When FeNiPd [#107] is calculated with HSE06, the V/N is 13.0 Å³/atom.

We ran PET-OMAD-S (machine-learned potential) on Li2PdAl [F-43m] and found that its V/N is 13.7 Å³/atom. Measurements on it find a volume of 13.72 Å³/atom (diffraction).

When CuRuSi2Sr [#119] is calculated with PBEsol, the V/N is 17.1 Å³/atom.

We ran r2SCAN on Ag2CaPbCl6 [R3] and found that its V/N is 26.9 Å³/atom.

When AgAu5 [#189] is calculated with EAM (force field), the V/N is 16.9 Å³/atom.

We ran r2SCAN on Mg8Cu2AlZn [P422] (+1% uniaxial strain along [001]) and found that its V/N is 19.0 Å³/atom.

We ran mBEEF on ordered Sn0.25Si0.75 [#44] (uniaxially strained by +1.6% along [001]) and found that its V/N is 23.4 Å³/atom.

When orthorhombic BaSi2 [Pnma] (-2% uniaxial strain along [010]) is calculated with PBEsol, the V/N is 27.5 Å³/atom. As measured, unstrained BaSi2 (Pnma) has a volume of 29.03 Å³/atom (diffraction).

We ran PET-OMat-S+D3(BJ) (machine-learned potential) on ZrSn2S2Se4 [P3m1] and found that its V/N is 24.4 Å³/atom.

When Pt4SO3 [I-42m] is calculated with PET-OMAD-S (machine-learned potential), the V/N is 13.9 Å³/atom.

We ran SevenNet-0 (machine-learned potential) on KHS [R3m] and found that its V/N is 24.1 Å³/atom.

We ran PET-MAD-S 1.6 (machine-learned potential) on FLiSSr [#129] and found that its V/N is 17.5 Å³/atom.

We ran r2SCAN on BaPbF6 [R-3m] and found that its V/N is 15.9 Å³/atom. Experiment gives BaPbF6 (R-3m) a volume of 15.08 Å³/atom (diffraction).

When TaVSn2 [Imm2] is calculated with r2SCAN+D3(BJ), the V/N is 21.2 Å³/atom.

We ran r2SCAN on GaLaO3 [#194] and found that its V/N is 14.2 Å³/atom. Experimentally, GaLaO3 (Pnma) has a volume of 11.78 Å³/atom (diffraction).

When HTa [#66] is calculated with PET-OMAD-S (machine-learned potential), the V/N is 10.0 Å³/atom.

We ran PET-OMat-S (machine-learned potential) on AsB2Sb [#115] (uniaxially strained by -2.25% along [001]) and found that its V/N is 15.9 Å³/atom.

We ran PET-MAD-S 1.6 (machine-learned potential) on GeHf3SiZr [#5] and found that its V/N is 19.1 Å³/atom.

We ran LAK on rock-salt HfN [#225] and found that its V/N is 11.7 Å³/atom. In the lab, it shows a volume of 11.53 Å³/atom (diffraction).

We ran PBEsol on V2W [#164] and found that its V/N is 13.9 Å³/atom.

We ran MACE-MPA-0 (machine-learned potential) on cubic SiV3 and found that its V/N is 12.7 Å³/atom. Experiment gives it a volume of 13.30 Å³/atom (diffraction).

When CuGa2Rh [#119] is calculated with r2SCAN, the V/N is 13.4 Å³/atom.

When Ag4Ca3Sr3Zn2 [#12] is calculated with PBEsol, the V/N is 26.1 Å³/atom.

We ran r2SCAN on WVN [C2/m] and found that its V/N is 11.3 Å³/atom.